First-principles data

Compound	Symmetry	System	Theory	Remark	Result	experiment
Mn<sub>2</sub>SSe	P-6m2	at 4 GPa	PBE+D2	-	N(E) within ~0.2 eV of E<sub>F</sub> 0.710 states/eV per atom; mean Fermi velocity ⟨v<sub>F</sub>⟩ 3.090 10⁵ m/s; degree of spin polarisation around E<sub>F</sub> -23.17 %; maximum site-projected spin moment 1.985 μ_B	-
Zn2CdSe3	Cmc21	-	r2SCAN	-	direction-averaged hole mass m<sub>h</sub> (harmonic mean) 0.314 m₀	-
intermetallic Ir<sub>3</sub>CuAl<sub>12</sub>	Pmm2	at 10 GPa	PBE	-	calculated band gap 0.00 eV	-
Nd6Ni2Sn	Immm	-	PBE	-	ΔH<sub>f</sub> -0.32 eV/atom	-
TiS2	P63/mmc	-0.5% uniaxial strain along [0001]	rVV10	-	cell volume per atom 19.6 Å^3/atom	unstrained TiS2 (C2/m): volume = 39.12 Å³/atom (diffraction)
PtNiCu6	P4/mmm	+4.5% biaxial strain in the (001) plane	EAM (force field)	-	strain energy 15.53 meV atom⁻¹; average in-plane stress (σ<sub>xx</sub> + σ<sub>yy</sub>)/2 (tensile > 0) 3.865 GPa	-
Cd5STe4	R3m	+0.8% uniaxial strain along [11-20]	PBEsol	doubtful: the gap is so narrow that the bands may be inverted	direction-averaged hole mass m<sub>h</sub> (harmonic mean) 0.113 m₀	-
K<sub>2</sub>Ge<sub>2</sub>Br<sub>3</sub>I<sub>3</sub>	Cm	-	PET-OMat-S (machine-learned potential)	-	cell volume per atom 45.6 Å^3/atom	-
zinc-blende aluminum arsenide	-	+0.5% biaxial strain in the (001) plane	CHGNet 0.3.0 (machine-learned potential)	-	lowest ω<sub>opt</sub>(Γ) (< 0 if imaginary) 175.9 cm⁻¹	-
NbSnTe4	P3m1	on the lattice of VSnTe4	PBEsol	-	N(E) within ~0.2 eV of E<sub>F</sub> 0.797 states/eV per atom	-
In<sub>2</sub>AlPAs<sub>2</sub>	Cm	at 4 GPa	MACE-MPA-0+D3(BJ) (machine-learned potential)	-	cell volume per atom 24.3 Å^3/atom	-
AlB2N3	Fmm2	-	rVV10	-	ΔH<sub>f</sub> -1.12 eV/atom	-